Calculated properties

When rhombohedral AlGa3S6 (R3) is calculated with PBE, the electron effective mass is 0.12 m_e.
When SnSi4C5 (P3m1) is calculated with SCAN, the electron effective mass is 0.34 m_e.
We ran PBE on monoclinic Ge4SSeTe2 (C2/m) (remark: doubtful: the gap is so narrow that the bands may be inverted) and found that its electron effective mass is 0.11 m_e.
We ran PBE+U on tetragonal Ti2PbBaO6 (P4/mmm) (remark: doubtful) and found that its electron effective mass is 0.73 m_e.
We ran PBE on tetragonal HfBaO2S (P4/mmm) and found that its electron effective mass is 0.38 m_e.
When a two-dimensional crystal of MoWTe4 (+6% uniaxial strain along the shortest lattice vector) is calculated with PBE, the electron effective mass is 0.39 m_e.
We ran PBEsol on rhombohedral AlInO3 (R-3c) (constrained to the YAlO3 lattice) and found that its electron effective mass is 0.26 m_e.
When rhombohedral MgPbI4 (R-3m) is calculated with rev-vdW-DF2, the electron effective mass is 0.68 m_e.
We ran r2SCAN on orthorhombic B4NP3 (Pmm2) and found that its electron effective mass is 0.38 m_e.
When B1 LiCl (+2% (001) biaxial strain) is calculated with PBEsol, the electron effective mass is 0.46 m_e.
When rhombohedral BiCuSbCl (R3m) (pressurized to 1 GPa) is calculated with LDA (remark: doubtful: the gap is so narrow that the bands may be inverted), the electron effective mass is 0.24 m_e.
We ran AM05 on corundum-type Ga2O3 and found that its electron effective mass is 0.23 m_e. When Ga2O3 (alpha (corundum, rhombohedral), R-3c) is measured, the electron mass is 0.316 m_e (film, along c, infrared ellipsometry).
We ran LAK on monoclinic TiSn2HfO8 (C2/m) and found that its electron effective mass is 0.72 m_e.
We ran PBE on a two-dimensional crystal of YSnSbTe4 and found that its electron effective mass is 0.22 m_e.
When h-WO3 (P6/mmm) (uniaxially strained by -0.5% along [11-20]) is calculated with PBE, the electron effective mass is 0.26 m_e. In the lab, unstrained WO3 (P21/c) shows an electron mass of 0.9 m_e (298 K, approximate value).
We ran TPSS on monoclinic NbTaSc2O8 (P2) and found that its electron effective mass is 1.97 m_e.
When PbCdS2 (P3m1) is calculated with PBEsol, the electron effective mass is 0.39 m_e.
We ran r2SCAN on monoclinic Zn7HgSeTe7 (Pm) (uniaxially strained by -1% along [001]) and found that its electron effective mass is 0.14 m_e.
When monoclinic Mo2TeS3 (Cm) is calculated with PBE+D3(BJ) (remark: doubtful), the electron effective mass is 0.57 m_e.
When cubic ZrHfLaNaO6 (F-43m) (constrained to the NaLaHfTiO6 lattice) is calculated with r2SCAN (remark: doubtful), the electron effective mass is 2.00 m_e.
We ran PBE+D3(BJ) on trigonal Ga4Se3S (P3m1) (-2% (0001) biaxial strain) and found that its electron effective mass is 0.43 m_e.
When rhombohedral Zn3TeO6 (R3) (-3.6% (0001) biaxial strain) is calculated with PBEsol, the electron effective mass is 0.24 m_e.
When a two-dimensional crystal of WSSe (biaxially strained in plane by +2%) is calculated with r2SCAN, the electron effective mass is 0.29 m_e.
We ran PW91 on orthorhombic Zr2ScKO6 (Amm2) and found that its electron effective mass is 1.52 m_e.
We ran PBEsol on rhombohedral Zn4PbSe5 (R3m) and found that its electron effective mass is 0.89 m_e.
When trigonal In4Se3S (P3m1) is calculated with PBE+D3(BJ), the electron effective mass is 0.08 m_e.
When rhombohedral SnZrCs4I12 (R-3m) (+2.25% (11-20) biaxial strain) is calculated with PBE, the electron effective mass is 0.50 m_e.
We ran r2SCAN on Rb2PtS2 (Immm) (-3.6% uniaxial strain along [100]) and found that its electron effective mass is 0.70 m_e.
We ran PBEsol on tetragonal Ga2InP3 (I-4m2) and found that its electron effective mass is 0.10 m_e.
We ran PBEsol on orthorhombic B3P2As (Imm2) (remark: doubtful) and found that its electron effective mass is 0.31 m_e.
We ran PBE on Sn2BiTaO6 (Pmm2) and found that its electron effective mass is 0.64 m_e.
We ran r2SCAN on orthorhombic PbBaPBr (Pmm2) and found that its electron effective mass is 0.60 m_e.